Calculated properties

compound	symmetry	case	theory	remark	result	lab value
Ir2Cu	I4/mcm, tetragonal	(101) surface, slab thickness = 7.1 Å	RPBE	doubtful: it includes the strain energy of another functional's geometry	E_surf 0.7 J/m²	-
Sc2ZnO4	Fd-3m	-	r2SCAN	-	computed bandgap energy 3.7 eV	-
SrAgCuSi	R3m, rhombohedral	(11-20) surface, slab thickness = 4.2 Å	PBEsol	-	N(E) within ~0.2 eV of E_F 0.277 states/eV per atom	-
HfZrO4	I-4m2, tetragonal	-	MACE-MPA-0 (machine-learned potential)	-	ΔE_f -3.6 eV per atom	-
InAlN2	P3m1, trigonal	(11-20) surface, slab thickness = 9.9 Å	HSE06@PBE	-	VBM depth below vacuum 6.1 eV	-
Ni4InSb	P-6m2, hexagonal	(11-20) surface, slab thickness = 4.3 Å	PBE	-	N(E) within ~0.2 eV of E_F 1.152 states/eV per atom	-
c-BN	-	-	r2SCAN	-	computed E_g (direct) 9.587 eV	BN (hexagonal (layered), P63/mmc): smallest direct gap 6.42 eV (film, 300 K, photocurrent excitation spectroscopy)
rutile (TiO2)	-	(001) surface, slab thickness = 7.4 Å	PET-OMAD-S (machine-learned potential)	-	E_surf 1.7 J/m²	TiO2 (rutile, P42/mnm): mean surface energy 2.2 J/m² (surface enthalpy)